With phonons alone in PBEsol, at 300 K, we obtain for tetragonal Al2ZnPt2Si (No. 115) an electron mean free path λ (300 K) of 8.2 nm.
With DFT-r2SCAN, we obtain for SrIr2S4 (C2/m) a volumetric mass density of 6.83 g cm⁻³ and an E_hull (compound itself excluded from the hull) of 84 meV per atom.
With r2SCAN+rVV10, we obtain for monoclinic RbBSe3 (No. 14) an E_form of -0.67 eV/atom.
With r2SCAN+rVV10, we obtain for orthorhombic K2Se2 (No. 64) a volume of 32.8 A^3/atom.
Calculations on rhombohedral Th9Cu2P2O16 (No. 166) with DFT-r2SCAN yield a volume of 15.2 A^3/atom.
Calculations on monoclinic HgI4 (No. 15) (spin-paired calculation) with r2SCAN+rVV10 yield a volumetric mass density of 5.60 g cm⁻³, a cohesive energy (E_coh) of 1.44 eV/atom and a DOS at EF of 0.155 per eV per atom.
With r2SCAN+rVV10, we obtain for RbTlBaCr2O8 (R3m) an elastic shear modulus of 16.4 GPa and an E-modulus of 43.9 GPa.
Calculations on Zn4Ge3Mo3O16 (Pmc21) with r2SCAN with independent particles and HSE06's gap, where absorption reaches 1 per μm (remark: by direct transitions alone, 0.02 eV above the indirect gap) yield an optical absorption edge taken at α = 1 μm⁻¹ of 3.10 eV.
With r2SCAN+rVV10, harmonic, we obtain for TlScS2 (P63/mmc) (element: Tl) a frequency of the lowest-lying optic mode at the Brillouin-zone centre from r2SCAN with van der Waals interactions (negative when imaginary) of 29 cm⁻¹, an ω_max(Γ) (r2SCAN, no LO-TO splitting) of 378 cm⁻¹, a lowest cell-doubling phonon frequency (r2SCAN, negative if imaginary) of 19 cm⁻¹, a largest-magnitude imaginary frequency in the r2SCAN phonon spectrum (shown as negative, 0 if none) of 0 cm⁻¹, a highest frequency in the r²SCAN phonon dispersion of 378 cm⁻¹ and a phonon DOS centroid (r2SCAN) of 171 cm⁻¹.
Calculations on CsSnIBr2 (P4/mbm) with r2SCAN+rVV10 yield a DOS effective mass of electrons mde of 0.38 mₑ, an electron effective mass in the lightest direction of 0.05 mₑ, a heaviest principal electron mass of 1.22 mₑ, an energy of the next band above the CBM at the same k-point, relative to the CBM of 0.48 eV, a valence-band DOS effective mass of 0.10 mₑ and a hole effective mass in the lightest direction of 0.05 mₑ.
Calculations on triclinic Ta4Sc2O2Se11 (No. 2) with DFT-HSE06 yield a calculated Eg (direct) of 1.12 eV and a calculated band gap with SOC of 1.04 eV.
Calculations on orthorhombic MgLiPO4 (No. 33) with r2SCAN+rVV10 yield a frequency of the lowest-lying optic mode at the zone centre of 83 cm⁻¹ and a wavenumber of the highest vibrational mode at the Brillouin zone center with TO–LO splitting of 1163 cm⁻¹.
Calculations on Na2LiSb (P63/mmc) with DFT-r2SCAN yield a volumetric mass density of 2.82 g cm⁻³, an E_hull (compound itself excluded from the hull) of -4 meV per atom and a cohesive energy (E_coh) of 2.21 eV/atom.
With DD-r2SCANH with spin-orbit coupling, we obtain for orthorhombic AlNaK2As2 (No. 72) a lowest direct band-to-band transition energy minus band gap in DD-r2SCANH of 0.14 eV.
Calculations on orthorhombic Ta2PdSe5 (No. 63) with r2SCAN+rVV10 yield a volume of 23.0 A^3/atom.
Calculations on tetragonal CsICl (No. 139) with DFT-HSE06 yield a calculated band gap of 3.10 eV.
With DFT-PBEsol, we obtain for SbAsF6 (Fdd2) a max. thickness-shear k² of 48.7 %, a maximum effective transverse piezoelectric coefficient e31,f of 0.65 C/m2 and a maximum energy harvesting figure of merit e31,f²/ε of 7.7 GPa.
Calculations on rhombohedral W2Ba3O9 (No. 167) with DFT-PBEsol yield a volumetric mass density of 7.56 g cm⁻³.
With r2SCAN+rVV10, we obtain for trigonal Li2SeCl6 (No. 149) an E_form of -1.18 eV/atom.
With r2SCAN+rVV10, we obtain for tetragonal Sr4As2O (No. 139) (remark: without LO-TO splitting) a maximum zone-center phonon frequency (no LO-TO splitting) of 367 cm⁻¹.
With DFT-r2SCAN, we obtain for wurtzite LaN (No. 186) a volume of 21.9 A^3/atom. In the lab, LaN (Fm-3m) shows a volume of 18.30 Å³/atom (diffraction).
With DFT-HSE06, we obtain for BaCN2 (R3m) a calculated Eg (direct) of 4.43 eV.
With DFT-r2SCAN, we obtain for cubic TiRb2F6 a magnetic moment of 0.00 μB per atom.
Calculations on rhombohedral Au3AgSe2 (No. 166) (gap: HSE06, wavelength: 589, thickness: 500) with r2SCAN with spin-orbit coupling, by independent particles and with the shift to HSE06's gap yield a difference in optical absorption threshold between polarizations including spin-orbit interaction of 0.00 eV, an α_SOC(589 nm) of 12.49 per μm, an upper limit of solar power conversion efficiency (PCE) for a 500 nm film with SOC included of 19.5 % and a high-frequency dielectric constant in the independent-particle approximation with spin-orbit coupling of 10.55.
Calculations on orthorhombic Zn5MgO6 (No. 65) with DFT-r2SCAN yield a volumetric mass density of 5.01 g cm⁻³, an E_hull (compound itself excluded from the hull) of 49 meV per atom and a cohesive energy (E_coh) of 3.99 eV/atom.
With DFT-r2SCAN, we obtain for Y5RuGa (P-1) a volume of 27.4 A^3/atom.
With r2SCAN+rVV10, we obtain for K2TlTaS4 (Cmc21) a volumetric mass density of 4.34 g cm⁻³, an E_hull (compound itself excluded from the hull) of 11 meV per atom and a cohesive energy (E_coh) of 4.35 eV/atom.
Calculations on trigonal Cu2LaSrSb2 (No. 164) with DFT-r2SCAN yield a volume of 25.5 A^3/atom.
Calculations on rhombohedral InSb2Te (No. 166) (wavelength: 532, thickness: 10) with DFT-PBE yield a b* color value (+ yellow, − blue) of 2, a chroma in the L*a*b* color space of 2, a flat-surface absorptance averaged over the solar spectrum of 8 %, a visible light transmittance of a 10 nm thick film of 28 % and a width of the hyperbolic energy window of 0.00 eV.
Calculations on tetragonal GaIr5Mg2B2 (No. 127) with DFT-r2SCAN yield a volumetric mass density of 14.15 g cm⁻³, an E_hull (compound itself excluded from the hull) of -88 meV per atom, a cohesive energy (E_coh) of 6.01 eV/atom and a DOS at EF of 0.22 per eV per atom.
With DFT-r2SCAN, we obtain for cubic SnIr2Li (No. 225) an electrical resistivity due to phonon scattering at 300 K in the direction of highest conductivity, calculated with r²SCAN of 3.37 μΩ cm, a maximum-to-minimum directional resistivity ratio from the r²SCAN functional of 1, a r2SCAN electron-phonon resistivity at 77 K in the Ziman approximation of 0.63 μΩ cm, a temperature coefficient of the phonon-limited resistivity at 300 K in r2SCAN of 0.36 % per K, a Drude relaxation time at 300 K (r2SCAN) of 31.4 fs and an unscreened plasma frequency ωp from the r²SCAN functional of 6.80 eV.
With r2SCAN+rVV10, we obtain for cubic RhBiSe (No. 198) an E_form of -0.50 eV/atom.